Computed values

Compound & Symmetry & System & Method & Remark & Result & observed \\
\hline
Ag$_3$PS$_4$ & #121 & - & PBEsol & - & theoretical E$_g$ 0.81 eV & Ag3PS4 (Pmn21): optical gap = 2.43 eV (at room temperature, by diffuse reflectance) \\
W3MoS7Se & P3m1 & - & PET-OMat-S (machine-learned potential) & doubtful: it includes the strain energy of another functional's geometry & formation energy per atom -0.78 eV per atom & - \\
C & - & 2D form, uniaxially strained in-plane by +4.8%, normal to a shortest lattice vector & PBEsol & - & ⟨d$_{NN}$⟩ 1.434 Å; distance between the outermost atomic planes 0.000 Å; shortest C–neighbor distance in the first coordination shell 1.434 Å; distance from C to its farthest first-shell neighbor 1.481 Å; in-plane strain perpendicular to the loading direction -0.758 % & - \\
Mg$_2$SSe & #156 & under 4 GPa & HSE06@PBE & - & theoretical E$_g$ 4.01 eV & - \\